With r2SCAN and r2SCAN+rVV10, we obtain for rhombohedral Sb2TeSe2 [R-3m] an electronic permittivity of 27.3, an ionic permittivity of 220, a refractive index of 5.22, a birefringence of 1.484, a reflectance below the gap of 0.460 and an electronic polarisability of 31.0 Å³ per formula unit.
Calculations on rhombohedral calcium cobalt tungsten oxide Ca2CoWO6 [R3] with DFT-HSE06 yield an electronic permittivity of 4.38, a refractive index of 2.09, a birefringence of 0.028, a reflectance below the gap of 0.125 and an electronic polarisability of 15.0 Å³ per formula unit.
Calculations on monoclinic AuAsO4 [C2/c] with DFT-HSE06 yield an electronic permittivity of 3.64, a refractive index of 1.91, a birefringence of 0.260, a reflectance below the gap of 0.097 and an electronic polarisability of 10.3 Å³ per formula unit.
Calculations on cubic lithium zinc nitride LiZnN [F-43m] with DFT-HSE06 yield an electronic permittivity of 5.69, a refractive index of 2.39, a birefringence of 0.000, a reflectance below the gap of 0.168 and an electronic polarisability of 4.19 Å³ per formula unit.
Calculations on tetragonal Al2TeS2 [I41md] with DFT-HSE06 yield an electronic permittivity of 5.14, a refractive index of 2.27, a birefringence of 0.048, a reflectance below the gap of 0.151 and an electronic polarisability of 17.4 Å³ per formula unit.
Calculations on Li6AsS5I [Cc] with DFT-r2SCAN yield an electronic permittivity of 3.98, an ionic permittivity of 3.74, a refractive index of 2.00, a birefringence of 0.021, a reflectance below the gap of 0.111 and an electronic polarisability of 32.0 Å³ per formula unit.
Calculations on tetragonal indium molybdenum oxide In2MoO6 [P42/mnm] with DFT-r2SCAN yield an electronic permittivity of 5.76, an ionic permittivity of 33.4, a refractive index of 2.40, a birefringence of 0.126, a reflectance below the gap of 0.170 and an electronic polarisability of 16.2 Å³ per formula unit.
Calculations on rhombohedral CsClO3 [R3m] with DFT-r2SCAN yield an electronic permittivity of 2.44, an ionic permittivity of 2.87, a refractive index of 1.56, a birefringence of 0.102, a reflectance below the gap of 0.048 and an electronic polarisability of 7.58 Å³ per formula unit. Measurements on it find a refractive index of 1.508 (powder, at 589 nm, along c, grain immersion in white light).